First-principles data

crystal  symmetry  system  method  calculated lowest direct band-gap energy E_dir [eV]  experiment
BaGeHgSe4  Ama2  under +3.6% shear between [001] and [010]  LAK  1.807  unstrained BaGeHgSe4 (Ama2): band gap 2.49 eV (powder)